| Compound | Space group | System | Method | Remark | Result | expt. |
|---|---|---|---|---|---|---|
| ZnCd$_{5}$O$_{6}$ | C2/m | interstitial Se (Se$_{\mathrm{i}}$) | the study of a defect (r2SCAN, against HSE06's band edges) | - | defect formation energy at mid-gap under the most favorable growth conditions 0.96 eV; formation energy of the interstitial with the Fermi level at midgap, referenced to the pure element 0.59 eV | - |
| Ta$_{2}$Se$_{3}$ | P2$_{1}$/m | non-spin-polarized | r2SCAN+rVV10 | - | crystal density 9.97 g cm⁻³; cohesive energy (E$_{coh}$) 5.83 eV/atom; density of states at the Fermi energy 0.376 per eV per atom | Ta2Se3 (Mo2S3 type, P21/m): density 10.04 g/cm³ (X-ray density, X-ray diffraction) |
| GdCu2 | Imma | - | r²SCAN | - | maximum atomic magnetic moment μ$_{max}$ 7.12 Bohr magnetons; μ$_{0M}$ 0.00 T; abs((N_↑ − N_↓)/(N_↑ + N_↓)) at E$_{F}$ 0.00 %; lowest energy among non-FM spin configurations, referenced to FM -6 meV per magnetic atom | - |
| In$_{2}$SiS(110) surface | I$\bar{4}$2d | - | the study of adsorption in HSE06 (starting from r2SCAN's structures) | - | CO adsorption energy (HSE06) -0.49 eV | - |
| Sn$_{6}$Mn$_{6}$Dy | P6/mmm | - | r²SCAN | 4f moments left out; the magnetic order is undecided | net magnetic moment μ 0.00 Bohr magnetons per atom | saturation moment per atom 0.2385 μB (4.2 K, high-field free-powder magnetisation) |
| calcite-type InBO$_{3}$ | - | - | DD-RSH-CAM with spin-orbit coupling | - | calculated band-gap energy 6.39 eV | band gap 5.4 eV (powder) |
| Mn$_{3}$Cd$_{2}$O$_{8}$ | C2/m | - | HSE | - | calculated band-gap energy 3.15 eV | - |
| K3BiAs6Se12 | P-3 | - | r2SCAN+rVV10 | - | shear modulus G 12 GPa; E 29 GPa | - |
| Li7Ag24 | P4/mmm | no spin | r²SCAN | - | crystal density 8.33 g cm⁻³; cohesive energy (E$_{coh}$) 2.66 eV/atom; density of states at the Fermi energy 0.265 per eV per atom | - |
| PbTiTeO6 | P-31c | - | DD-r2SCANH with spin-orbit coupling | - | calculated band-gap energy 3.32 eV | - |
| perfluoropentacene (C$_{22}$F$_{14}$) | - | - | r2SCAN+rVV10 | - | crystal density 2.34 g cm⁻³; E$_{hull}$ (compound itself excluded from the hull) 304 meV atom⁻¹; cohesive energy (E$_{coh}$) 5.74 eV/atom | - |
| CrSCl | Pmmn | - | r2SCAN+rVV10 | - | formation energy from the elements -1.30 eV/atom | - |